DFT results

Compound & Space group & System & Theory & E$_{vac}$ − E$_{F}$ [eV] & expt. \\
\hline
NiCuIn & P3m1 & (11-20) surface, 6.3 Å film & DFT-PBE & 4.38 & - \\
CuNiCo & No. 44 & (100) facet, 6.1 Å film & DFT-PBEsol & 4.58 & - \\
LiInO & No. 123 & (110) facet, 10.4 Å film & DFT-PBEsol & 3.99 & - \\
TiTaSi4 & Amm2 & (010) surface, 7.1 Å film & PW91 & 4.68 & - \\
Ca2N & R-3m & (11-20) surface, 9.0 Å film & DFT-r2SCAN & 2.26 & Ca2N (R-3m): work function 2.6 eV (photoemission) \\
WNbSe$_{4}$ & - & nanosheet & WC & 5.46 & - \\
MoNbS$_{2}$Se$_{2}$ & No. 6 & nanosheet, 1 layer & PBE+D3(BJ) & 5.63 & - \\
Al$_{2}$NiCo & No. 26 & (010) facet, 9.8 Å film & DFT-r2SCAN & 4.29 & - \\